DFT results

HSE06@PBE gives ordered Ga0.5Al0.5Sb (No. 156) a calculated band gap of 0.7 eV.
GW (G0W0 from PBE) gives ordered Cs0.25K0.75Cl (No. 221) a calculated band gap of 7.4 eV.
PBEsol predicts that tetragonal GeO2 has a calculated band gap of 1.6 eV. In the lab, it shows a band gap of 4.6 eV (rutile, single crystal, spectroscopic ellipsometry).
HSE06 gives ordered Ga0.5Al0.5As (No. 156) a calculated band gap of 1.6 eV.
LDA gives IrCu (No. 187) a calculated band gap of 0.0 eV.
PBEsol predicts that SiGe (R-3m) has a calculated band gap of 0.3 eV. Measurements on Si0.5Ge0.5 (alloy, amorphous) find an optical gap of 1.45 eV (film, hydrogenated a-Si,Ge:H, about 50 at.% Ge, glow discharge, Tauc plot).
PBEsol predicts that delafossite CuGaO2 (+3.6% uniaxial strain parallel to [0001]) has a calculated band gap of 0.7 eV. When unstrained CuGaO2 (R-3m) is measured, the band gap is 2.55 eV (powder, optical absorption).
PBEsol gives rhombohedral double perovskite Ba2BiTaO6 a calculated band gap of 2.4 eV. In the lab, Ba2BiTaO6 (R-3) shows a band gap of 3.2 eV (film, 40 nm, optical absorption).
PBEsol gives TaRuRhTi (No. 99) a calculated band gap of 0.0 eV.
GW (G0W0 from PBE) predicts that GeS (No. 160) (remark: doubtful: the step to a band edge, which was taken from another method's bands, may not hold here) has a calculated band gap of 0.2 eV. Experimentally, GeS (phase not stated) has a band gap of 1.65 eV (direct).
PBE0 gives 3C-SiC (No. 216) a calculated band gap of 3.0 eV. When SiC (F-43m) is measured, the band gap is 2.4 eV (cubic 3C zincblende).
PBEsol predicts that face-centered cubic Ti (external pressure of 8 GPa) has a calculated band gap of 0.0 eV. Experimentally, Ti (P63/mmc) at ambient pressure has a band gap of 0 eV (a metal, no gap).